Calculated properties

Mo8CuAg [P-1, triclinic]
functional: hybrid DFT (HSE06)
calculated Eg: 0.00 eV

MnPtNi4 [Cmmm, orthorhombic]
functional: DFT-PBEsol
E_form: -0.11 eV atom⁻¹

Ti2FeIr2PdAl2 [P-4m2, tetragonal], +2% (001) biaxial strain, out-of-plane dimension fixed
functional: DFT (r2SCAN)
average nearest-neighbour interatomic distance: 2.638 angstrom
minimum first-shell coordination distance d_min of Ti: 2.612 angstrom
maximum first-shell Ti–neighbour separation r_max: 3.263 angstrom

Sc2InN3 [C2/c, monoclinic]
functional: DFT (r2SCAN)
remark: without LO-TO splitting
top zone-centre optical mode: 617 1/cm

NiAg4Al5 [P4/mmm, tetragonal]
functional: DFT-PBEsol
remark: without LO-TO splitting
top zone-centre optical mode: 326 1/cm

HfCoPt2 [P4/mmm, tetragonal]
functional: MACE-MPA-0 (machine-learned potential)
cell volume per atom: 15.2 A^3/atom

Cs2NaInH6 [Fm-3m]
functional: r²SCAN+D3(BJ)-ATM
cell volume per atom: 17.0 A^3/atom

Ti4N2AsSb [P-6m2]
functional: mBEEF
cell volume per atom: 13.4 A^3/atom

Ca4PBiBrCl [P2/m, monoclinic]
functional: DFT-PBEsol
cell volume per atom: 28.3 A^3/atom

MoZn2Ga [P4/mmm, tetragonal]
functional: HSE12s+SOC
lowest zone-centre optic mode frequency (negative when imaginary): 157.4 1/cm

4H-carborundum, -1.5% (11-20) biaxial strain
functional: DFT (r2SCAN)
lattice parameter a: 3.046 angstrom
lattice parameter c: 9.923 angstrom
calculated density: 3.307 g/cm^3
average nearest-neighbour interatomic distance: 1.863 angstrom
minimum first-shell coordination distance d_min of Si: 1.862 angstrom
maximum first-shell Si–neighbour separation r_max: 1.876 angstrom
expt.: unstrained SiC (4H, P63mc): a = 3.08 Å (may contain about 1 at% Al, X-ray diffraction); unstrained SiC (mixed 4H and 6H, P63mc): density = 3.21 g/cm³ (ceramic, sintered with 1.5 wt% C added, about 0.6 wt% O in powder)

NbAl7 [P2/m, monoclinic]
functional: DFT-PBEsol
cell volume per atom: 16.2 A^3/atom

Y3Ni2Ag [P4/mmm, tetragonal]
functional: PET-OMat-S (machine-learned potential)
C44: 29.77 GPa
Poisson's ratio (Hill): 0.321
isotropic aggregate VP: 4.244 km/s
polycrystalline shear wave velocity: 2.180 km/s
elastic-constant Debye temperature TD: 264.2 K

VMnF6 [R-3]
functional: optB88-vdW+U+SOC
remark: not the ground state
total magnetic moment per atom: 0.50 μB per atom

YGaAl3N5 [Imm2, orthorhombic], with the lattice vectors of InGaAl3N5
functional: hybrid DFT (HSE06)
calculated Eg: 3.24 eV

V4FeW3 [Im-3m, cubic]
functional: OFR2
remark: doubtful
mixing energy relative to VW and VFe in the Pm-3m structure: 27.10 meV atom⁻¹

InBiO4 [Cmmm, orthorhombic]
functional: DFT-PBEsol
cell volume per atom: 13.5 A^3/atom

Ag3Tl2BiO6 [C2/m]
functional: hybrid DFT (HSE06)
remark: doubtful: the cell and its end members may not have kept one structure
mixing energy relative to AgTlO2 and AgBiO2 in the R-3m structure: -21.51 meV atom⁻¹

Ti2Al [Cmcm, orthorhombic]
functional: hybrid DFT (HSE06)
E_form: -0.33 eV atom⁻¹

TiRh2Li [P4/mmm]
functional: DFT-PBEsol
near-Fermi-level density of states (DOS, window half-width ≈ 0.2 eV): 0.410 states/eV per atom
Fermi-surface average of vF: 5.662 10⁵ m/s
isotropic shear modulus μ (Hill approximation): 69.40 GPa
polycrystalline Young's modulus (Hill): 181.2 GPa
C11: 264.2 GPa
C12: 128.6 GPa

FeP [I41md]
functional: CHGNet 0.3.0 (machine-learned potential)
lowest zone-centre optic mode frequency (negative when imaginary): 45.74 1/cm

α-mercury(II) sulfide
functional: rVV10
cell volume per atom: 25.3 A^3/atom
expt.: volume = 23.55 Å³/atom (diffraction)

In4Al3As2Sb5 [R3m], +3% uniaxial strain along [0001]
functional: BEEF-vdW
energy relative to the unstrained structure: 6.623 meV atom⁻¹
axial stress under uniaxial loading (tensile positive): 2.180 GPa

half-Heusler TiCoSb [F-43m], -2% uniaxial strain along [110]
functional: optB88-vdW
calculated minimum vertical band gap: 1.622 eV

CsInCdBr6 [P312, trigonal]
functional: MACE-MPA-0 (machine-learned potential)
isotropic shear modulus μ (Hill approximation): 5.25 GPa
polycrystalline Young's modulus (Hill): 13.80 GPa
C11: 23.35 GPa
C12: 10.55 GPa
C13: 7.23 GPa
C33: 17.02 GPa

Zr2PdAs3 [P-4m2, tetragonal]
functional: DFT (r2SCAN)
near-Fermi-level density of states (DOS, window half-width ≈ 0.4 eV): 0.402 states/eV per atom

ScNbMoGa [P4mm], +1% biaxial strain in the (110) plane, other dimensions held
functional: PET-OMat-S (machine-learned potential)
remark: without LO-TO splitting
top zone-centre optical mode: 245 1/cm

PbSi2CGe2 [P3m1, trigonal], +2% (11-20) biaxial strain
functional: DFT (r2SCAN)
cell volume per atom: 21.0 A^3/atom

Hf4AlPb [I422, tetragonal]
functional: DFT (r2SCAN)
lattice parameter a: 6.895 angstrom
lattice parameter c: 5.434 angstrom
calculated density: 12.19 g/cm^3
average nearest-neighbour interatomic distance: 2.849 angstrom

Ag4Zn2Si2Se3S5 [P1, triclinic], +4.5% [100] uniaxial strain
functional: DFT (r2SCAN)
lowest zone-centre optic mode frequency (negative when imaginary): 34.16 1/cm
mean electronic dielectric constant ε∞: 6.219
orientationally averaged refractive index in the long-wavelength limit: 2.494

Li2SiSe3 [Imm2, orthorhombic], with the lattice vectors of Li2GeSe3
functional: SG4
remark: without LO-TO splitting
top zone-centre optical mode: 472 1/cm

Ag6In [C2/m]
functional: DFT (LDA)
remark: doubtful: it includes the strain energy of another functional's geometry
E_form: -0.02 eV atom⁻¹